formula; symmetry; case; method; remark; result; lab value
Pb5S3Se2; R-3m, no. 166; +3% (0001) biaxial strain; PET-OMAD-S (machine-learned potential); -; volume per atom 27 Å³/atom; -
NaBaFeO3; Cmce, no. 64; -; PBE+U; -; total magnetic moment per atom 0.0 Bohr magnetons per atom; -
Ga4Al2P3Sb3; P-4m2, no. 115; -1.2% axial strain in the [110] direction; PW91; -; theoretical minimum direct band gap 0.240 eV; -
Ba4ICl7; Pm, no. 6; -; LDA; -; "a-axis length 7.873 Å; lattice parameter b 4.630 Å; length of lattice vector c 9.286 Å; crystal density 4.535 g/cm^3; average nearest-neighbor distance 3.070 Å; conventional unit-cell parameter β 90.25 degrees"; -
PdCuSn8; C222, no. 21; -; r²SCAN; -; formation energy 0.0 eV atom⁻¹; -
ZnSn2PbO4; I4mm, no. 107; -; GGA-PBE; -; m_e* 0.49 m_e; -
Pd2Ni2GeSi3; Pm, no. 6; -1% (001) biaxial strain; GGA-PBE; -; "a-axis length 5.426 Å; lattice parameter b 3.415 Å; length of lattice vector c 6.029 Å; crystal density 7.239 g/cm^3; average nearest-neighbor distance 2.355 Å; shortest Ge–neighbor distance in the first coordination shell 2.417 Å"; -
Sn5Ge4Si; R3m, no. 160; -; GGA-PBE; -; volume per atom 30 Å³/atom; -
Pb2HfTiO6; Fm-3m, no. 225; -; GGA-PBEsol; -; "a-axis length 8.030 Å; crystal density 9.452 g/cm^3; average nearest-neighbor distance 2.141 Å; shortest Ti–neighbor distance in the first coordination shell 1.953 Å; maximum first-shell bond length around titanium 1.953 Å"; -
VPt3; Pm-3m, no. 221; -; GGA-PBEsol; -; volume per atom 14 Å³/atom; volume = 14.49 Å³/atom (diffraction)
Ni4GeSi3; Pm, no. 6; -; GGA-PBEsol; -; volume per atom 12 Å³/atom; -
rock-salt ZrN; Fm-3m; -; r²SCAN+rVV10; -; volume per atom 12 Å³/atom; volume = 11.99 Å³/atom (diffraction)
Fe9PtNi2; P4/mmm, no. 123; pressure: 10 GPa; GGA-PBEsol; -; volume per atom 10 Å³/atom; -
ZrPdSi2; P4/mmm, no. 123; lattice fixed to that of ZrNiSi2; GGA-PBE; -; "average nearest-neighbor distance 2.723 Å; mean Pd-site bond distance (CN = 12) 2.745 Å"; -
GaInSb2; C2/m, no. 12; -; LDA; -; "density of electronic states g(E) within roughly 0.2 eV on either side of the Fermi level 0.381 states/eV per atom; mean Fermi velocity ⟨v_F⟩ 10.38 10⁵ m/s"; -
CdZnBr4; P2/m; -; rev-vdW-DF2; doubtful; harmonic average of the effective mass of holes over crystal directions 1.176 m_e; -
Ti2RhAl; P4/mmm, no. 123; -; GGA-PBEsol; -; "density of electronic states g(E) within roughly 0.2 eV on either side of the Fermi level 1.101 states/eV per atom; mean Fermi velocity ⟨v_F⟩ 2.828 10⁵ m/s"; -
Li2Pd3SC8; R-3m, no. 166; -; GGA-PBE; -; volume per atom 16 Å³/atom; -
Heusler TiFe2Sn; Fm-3m; +0.5% biaxial strain in the (001) plane; LAK; -; "E_strained − E_unstrained 0.922 meV/atom; average of the two in-plane principal stresses (tension taken as positive) 2.133 GPa"; -
NaCl-type ErAs; -; -; GGA-PBE; -; formation energy -1.3 eV atom⁻¹; formation enthalpy = -75.6 kcal/mol (NaCl structure)
CuSnO2; P4mm, no. 99; -; optB88-vdW; doubtful: it relaxed to a cell whose proportions differ from the given one's by over 8%; volume per atom 15 Å³/atom; -
K2AuAlI6; P4/mmm, no. 123; -; revTPSS; -; density of electronic states g(E) within roughly 0.2 eV on either side of the Fermi level 0.095 states/eV per atom; -
monoclinic NaOH; -; +2% (001) biaxial strain; r²SCAN; -; "lowest zone-center optical phonon frequency (negative if imaginary) -270.8 cm-1; mean electronic dielectric constant ε_∞ 2.235; n_avg (long-wavelength limit, mean over directions) 1.495"; unstrained NaOH (orthorhombic, Cmcm): refractive index = 1.457 (at 589 nm, least principal value)
Cs2InAlCl6; Fm-3m, no. 225; -; GGA-PBEsol; -; bulk modulus K 23 GPa; -